DFT results

compound	symmetry	system	theory	remark	result	experiment
TiMn3Co8Si4	Pm-3m	-	r2SCAN	-	ρ 7.46 g/cm³; E_compound − E_competing phases -1 meV per atom; cohesive energy of the solid 4.95 eV per atom; density of states at the Fermi level 0.22 per eV per atom	-
hexagonal HfFeGe	P-62m	-	r2SCAN	-	ΔH_f -0.54 eV per atom	-
rhombohedral La16Ti11ReO48	R-3	-	r2SCAN+U	-	shear modulus of elasticity 76 GPa; Young's modulus 198 GPa	-
orthorhombic VSbP	Pmn2_1	-	r2SCAN+rVV10	-	largest local moment 1.56 μ_B; saturation magnetisation μ_0M_s 0.35 T; modulus of the electron spin polarization P(E_F) 68 %; magnetic energy difference ΔE = E_other − E_FM (lowest-energy other order) 22 meV per magnetic atom	-
orthorhombic Li4SbN3	Ibca	-	r2SCAN	-	shear modulus of elasticity 64 GPa; Young's modulus 154 GPa	-
tetragonal Mn4Rh2AlGe	I4mm	-	r2SCAN	-	volume 14.0 Å3/atom	-
trigonal Sn2MoTe5	P-3m1	-	r2SCAN+rVV10	the magnetic order is undecided	largest local moment 2.14 μ_B; saturation magnetisation μ_0M_s 0.00 T; modulus of the electron spin polarization P(E_F) 0.00 %; magnetic energy difference ΔE = E_other − E_FM (lowest-energy other order) -2 meV per magnetic atom	-
Ru2Cu4Si	Ama2	-	r2SCAN	-	ρ 9.52 g/cm³; E_compound − E_competing phases 70 meV per atom; cohesive energy of the solid 4.81 eV per atom; density of states at the Fermi level 0.41 per eV per atom	-
orthorhombic SrNi5P3	Cmcm	-	r2SCAN+DMFT at 600 K with a fixed double counting	-	minimum of the magnetic-ion character at the VBM and at the CBM (DMFT, 0 if gapless or if the gap is set by a wide band) 0.00 %	-
monoclinic V2(CN2)N2	C2/m	-	r2SCAN	-	compression modulus 91 GPa	-
tetragonal Cs4Mg2CoMn(CN)12	P4/mmm	-	r2SCAN	-	magnetic moment 0.00 μB per atom	-
trigonal Fe2Pd3CuAl6	P-3m1	(11-20) facet	PBEsol	-	WF 4.79 eV	-
orthorhombic Ni3Ga2As	Pmn2_1	(301) facet, spin-unpolarized	r2SCAN	-	surface energy γ 1.31 J m-2	-
tetragonal Mn4OsIr2Ga	P4/mmm	(112) facet	r2SCAN	-	WF 4.84 eV	-
LiTa12O12	Pmm2	-	r2SCAN	-	ΔH_f -1.95 eV per atom	-
NaMgZnTa2N5	Cc	-	HSE06	-	volume 13.8 Å3/atom	-
monoclinic Sc2IrO5	C2/c	-	r2SCAN	-	volume 11.2 Å3/atom	-
NaCuTe	P4/nmm	(113) surface	r2SCAN+rVV10	-	surface energy γ 0.39 J m-2	-
tetragonal Hg2AuInTe4	I-42m	(102) facet	r2SCAN+rVV10	-	surface energy γ 0.30 J m-2	-
tetragonal manganese(II) oxide	I-4m2	-	r2SCAN+U	-	compression modulus 117 GPa	MnO (Fm-3m): bulk modulus = 162 GPa (powder, static compression to 60 GPa)
hexagonal MnPdAl	P6_3/mmc	-	r2SCAN	-	compression modulus 133 GPa	-
triclinic Ag4Cu5O10	P-1	double counting: following, bands: r2scan, kelvin: 600	r2SCAN+DMFT at 600 K, paramagnetic	-	DMFT gap in the paramagnetic phase 0.0 eV; m*/m_DFT from DMFT 1.26; electronic specific heat coefficient γ per formula unit from dynamical mean-field theory 13.5 mJ/(mol K²); largest PM-state long-lived site magnetic moment along one axis calculated with DMFT 0.16 μ_B; highest DMFT-calculated instantaneous local moment along the quantization axis 0.84 μ_B	-
trigonal CuBi	P-3	-	optB86b-vdW	-	magnetic moment 0.00 μB per atom	-
Mn3SiO8	Immm	-	r2SCAN+U	-	calculated min. direct gap 1.34 eV	-